{"formula": "fluorite-type CoSi2", "sg": "Fm-3m", "case": "+0.75% uniaxial strain along [001]", "experiment": "unstrained CoSi2 (Fm-3m): volume 12.87 Å³/atom (diffraction)", "xc": "DFT (r2SCAN)", "volume [Å³/atom]": 12.5}
{"formula": "layered LiRhO2", "sg": "R-3m", "case": "+0.8% uniaxial strain along [11-20]", "xc": "DFT (r2SCAN)", "theoretical band gap [eV]": 1.84}
{"formula": "beta-mercury sulfide", "sg": "#216", "experiment": "volume 25.05 Å³/atom (diffraction)", "xc": "DFT (LDA)", "volume [Å³/atom]": 24.8}
{"formula": "ordered W0.875Mo0.125", "sg": "#200", "xc": "DFT (PBE)", "energy of formation [eV/atom]": 0.10}
{"formula": "CaCu5-type YCu5", "sg": "P6/mmm", "xc": "DFT (r2SCAN)", "resistivity from phonons at 300 K (in the basal plane) [μΩ cm]": 12.47, "resistivity from phonons at 300 K (along c) [μΩ cm]": 5.624, "electron-phonon coupling constant λ": 0.252, "electrons' mean free path at 300 K [nm]": 11.12}
{"formula": "MoTiN", "sg": "#156", "xc": "DFT (r2SCAN)", "lowest optical phonon at the zone centre (negative if imaginary) [cm⁻¹]": 182.4, "resistivity from phonons at 300 K (in the basal plane) [μΩ cm]": 21.09, "resistivity from phonons at 300 K (along c) [μΩ cm]": 17.30, "electron-phonon coupling constant λ": 0.458, "electrons' mean free path at 300 K [nm]": 5.890}
{"formula": "gray tin (tin)", "experiment": "Debye temperature 210 K (gray, calorimetric, low-temperature limit); Sn (I41/amd): Knoop hardness 7.1 kgf/mm² (100 g load, mechanically polished), longitudinal speed of sound 3.3 km/s (isotropic), transverse speed of sound 1594 m/s, or 1.594 km/s (293 K); Sn (tetragonal, I41/amd): Poisson's ratio 0.33 (298 K)", "xc": "DFT (PBEsol)", "Poisson's ratio (Hill average)": 0.281, "Vickers hardness (empirical estimate) [GPa]": 3.287, "longitudinal speed of sound in a polycrystal [km/s]": 3.549, "transverse speed of sound in a polycrystal [km/s]": 1.960, "elastic Debye temperature [K]": 199.2}
{"formula": "rock-salt sodium bromide", "sg": "#225", "experiment": "band gap 7.1 eV", "xc": "HSE06@PBE", "theoretical band gap [eV]": 5.31}